TiCuAl4 [Cmmm], neutral Al-on-Cu antisite, 24-atom cell by r2SCAN → density of states within about 0.4 eV of the Fermi level 0.471 states/eV per atom
Si3CGe2 [P3m1], under +2.25% of biaxial strain in the (0001) plane (on the ordered crystal's own axes) by GFN1-xTB (tight binding) → density of states within about 0.4 eV of the Fermi level 0.124 states/eV per atom
A15 Mo3Ge [Pm-3n], Sn substituting for Ge, 1 in 8 by r2SCAN → density of states within about 0.4 eV of the Fermi level 0.489 states/eV per atom
Heusler LuAu2In by WC → density of states within about 0.4 eV of the Fermi level 0.373 states/eV per atom
In2Ga4As3N3 [Cm] by PBE+D3 → density of states within about 0.4 eV of the Fermi level 0.073 states/eV per atom
orthorhombic ZrB2 [Cmmm] by LDA → density of states within about 0.4 eV of the Fermi level 0.099 states/eV per atom
rhombohedral In5Ga2Sb7 [R3m], substitutional Te on the Sb site (TeSb) (site 6 of 7), dopant: Te, 14.3% by PBEsol (remark: doubtful) → density of states within about 0.4 eV of the Fermi level 0.212 states/eV per atom
trigonal AuInTe2 [P3m1], substitutional Cd on the In site (CdIn), sublattice concentration 1/9 by PBEsol → density of states within about 0.4 eV of the Fermi level 0.191 states/eV per atom
monoclinic In2S2Se [Cc], substitutional Br on the S site (BrS) (site 2 of 2), dopant: Br, 12.5% by PBE+D3 (remark: doubtful) → density of states within about 0.4 eV of the Fermi level 0.179 states/eV per atom
La6GaAs [P4/mmm], Si substituting for As, 1 in 4 by PBE → density of states within about 0.4 eV of the Fermi level 1.188 states/eV per atom
trigonal Nb3VC2N2 [P3m1] by PBE → density of states within about 0.4 eV of the Fermi level 0.544 states/eV per atom
rhombohedral Mg4AlSb [R-3m], substitutional Ag on the Mg site (AgMg) (10-fold site), sublattice concentration 1/16 by PBE → density of states within about 0.4 eV of the Fermi level 0.219 states/eV per atom
IrPt2PdSi4 [Pm], neutral Pd vacancy, under +2% of biaxial strain in the (001) plane (on the ordered crystal's own axes), 32-atom cell by r2SCAN → density of states within about 0.4 eV of the Fermi level 0.235 states/eV per atom
Nb3SnS8, sheet by PBE → density of states within about 0.4 eV of the Fermi level 0.461 states/eV per atom
fcc Ir [Fm-3m], neutral C interstitial (C_i), calculated in a cell of 27 atoms by r2SCAN → density of states within about 0.4 eV of the Fermi level 0.887 states/eV per atom
tetragonal YC2 [I4/mmm] by r2SCAN → density of states within about 0.4 eV of the Fermi level 0.257 states/eV per atom
WMoSi4 [Cmmm], neutral Si vacancy (next to 2 Mo, 5 Si and 3 W), 36-atom cell by rSCAN → density of states within about 0.4 eV of the Fermi level 0.320 states/eV per atom
rhombohedral Ru4Cu3Ag [R-3m] by PBEsol → density of states within about 0.4 eV of the Fermi level 1.124 states/eV per atom, energy of mixing from RuCu and RuAg in the R-3m structure 22.49 meV/atom
monoclinic Hf3ZrTi2N6 [Pm], substitutional C on the N site (CN) (site 6 of 6), sublattice concentration 1/12 by LDA → density of states within about 0.4 eV of the Fermi level 0.347 states/eV per atom
orthorhombic Fe8Co4Ni3Pd [Pmm2] by optB88-vdW → density of states within about 0.4 eV of the Fermi level 1.170 states/eV per atom, spin polarisation near the Fermi level -21.14 %, largest spin moment on one atom 2.639 μB
TaWMo2P4 [Pmm2], As substituting for P (next to 2 Mo and 4 W), under -0.8% of biaxial strain in the (001) plane (on the ordered crystal's own axes), 25% As by PW91 → density of states within about 0.4 eV of the Fermi level 0.382 states/eV per atom
NiAs-type NiBi by r2SCAN → density of states within about 0.4 eV of the Fermi level 0.623 states/eV per atom
Pt3Ni3Sb2 [P-4m2], neutral Pt vacancy (next to 6 Ni, 2 Pt and 4 Sb), 32-atom cell by PBE → density of states within about 0.4 eV of the Fermi level 0.797 states/eV per atom
orthorhombic MgScGe2 [Amm2] by SCAN → density of states within about 0.4 eV of the Fermi level 0.431 states/eV per atom
monoclinic Nb3Al8 [C2/m] by r2SCAN → density of states within about 0.4 eV of the Fermi level 0.387 states/eV per atom
tetragonal TiNbCN [I-4m2], substitutional B on the N site (BN) (next to 4 Nb and 2 Ti), dopant: B, 25% by PBE → density of states within about 0.4 eV of the Fermi level 0.329 states/eV per atom
body-centered tetragonal In by PBE → density of states within about 0.4 eV of the Fermi level 0.428 states/eV per atom, Drude plasma energy (mean over directions) 10.79 eV, Drude plasma energy (in the basal plane) 10.94 eV, Drude plasma energy (along c) 10.50 eV, resistivity times mean free path, ρλ (mean over directions) 6.759 10⁻¹⁶ Ω m², resistivity times mean free path, ρλ (in the basal plane) 6.570 10⁻¹⁶ Ω m²; vs experimental value: plasma energy 10.9 eV (unrestricted Drude plus two-Lorentz fit)
IrAl3 [Pm-3m] by revTPSS → density of states within about 0.4 eV of the Fermi level 0.284 states/eV per atom
Ca2Cu3O5 [Immm] by RPBE (remark: doubtful) → density of states within about 0.4 eV of the Fermi level 0.464 states/eV per atom
orthorhombic ZrTiSi4 [Amm2], substitutional As on the Si site (AsSi) (site 4 of 4), sublattice concentration 1/20 by r2SCAN → density of states within about 0.4 eV of the Fermi level 0.293 states/eV per atom
hexagonal TiMoS4 [P-6m2], neutral Mo-on-Ti antisite defect (MoTi), calculated in a cell of 24 atoms by GFN1-xTB (tight binding) (remark: doubtful: it relaxed to a cell whose proportions differ from the given one's by over 8%) → density of states within about 0.4 eV of the Fermi level 0.479 states/eV per atom
costibite CoSbS, substitutional Fe on the Co site (FeCo), sublattice concentration 1/8 by PBE (remark: doubtful) → density of states within about 0.4 eV of the Fermi level 0.297 states/eV per atom